Task: estimate the DFT-r2SCAN result for Mg4Te3Se (space group Pm-3m).
Answer: average volume per atom 25.0 Å3/atom

Task: estimate the r²SCAN+U result for triclinic LuWO4 (space group P-1).
Answer: computed lowest direct bandgap 1.59 eV

Q: What does DFT-r2SCAN give for the (010) surface of KSi3As3 (space group Pbam)?
A: The ionization potential is 4.11 eV.

Task: estimate the r²SCAN+U result for fluorite-type radium difluoride.
Answer: density ρ 6.72 g/cm3
In experiments on it, the density is 6.7 g/cm³ (cubic, 298 K).

Q: What does DFT-HSE06 give for orthorhombic yttrium monoaluminate (space group Pnma)?
A: The E (HSE06) is 314 GPa, the shear modulus G is 125.4 GPa and the modulus of volume elasticity is 210 GPa.
When it is measured, the bulk modulus is 200.4 GPa.

Task: estimate the DFT-r2SCAN result for the (001) surface of beta-K2SO4-type Cs2SeO4 (space group Pnma).
Answer: ionization potential 5.47 eV

Q: What does DFT-r2SCAN give for clinokurchatovite CaMgB2O5?
A: The average volume per atom is 10.2 Å3/atom.
Experiment gives it a volume of 10.32 Å³/atom (diffraction).

Q: What does r²SCANh give for NaCu2TaS4 (space group Ama2)?
A: The computed lowest direct bandgap is 2.90 eV, the density ρ is 3.94 g/cm3 and the signed distance to the hull of all other phases (positive above) is 30 meV atom⁻¹.

Task: estimate the r²SCAN+rVV10 result for aluminium antimonide.
Answer: net magnetic moment μ 0.00 μ_B/atom

Q: What does DFT-r2SCAN give for orthorhombic MoIrSi (space group Pnma)?
A: The average volume per atom is 14.2 Å3/atom.

Task: estimate the DFT-r2SCAN result for orthorhombic Ba3Ti2O7 (space group Fmm2).
Answer: density ρ 5.95 g/cm3, signed distance to the hull of all other phases (positive above) 6 meV atom⁻¹ and cohesive energy E_c 6.27 eV per atom

Task: estimate the DFT-r2SCAN result for orthorhombic erbium manganite (remark: 4f moments left out).
Answer: net magnetic moment μ 0.00 μ_B/atom

Task: estimate the the RPA on the volume (on r²SCAN's orbitals) result for trigonal K2Al2As2O7 (space group P-3m1).
Answer: equilibrium volume V_0 within the random phase approximation (RPA) 16.36 Å3/atom

Task: estimate the diffusion Monte Carlo on cohesion (with LDA's fixed nodes) result for rhombohedral AlSiTe (space group R-3m).
Answer: cohesive energy E_coh from diffusion quantum Monte Carlo 3.897 eV per atom

Q: What does DFT-PBEsol give for the (001) facet of orthorhombic CeCrN2 (space group Pnma)?
A: The surface energy is 1.64 J/m^2.

Q: What does diffusion Monte Carlo on cohesion (with LDA's fixed nodes, against r²SCAN) give for hexagonal barium oxide chloride (space group P63mc)?
A: The ΔE_coh (DMC − DFT) is -0.05 eV per atom.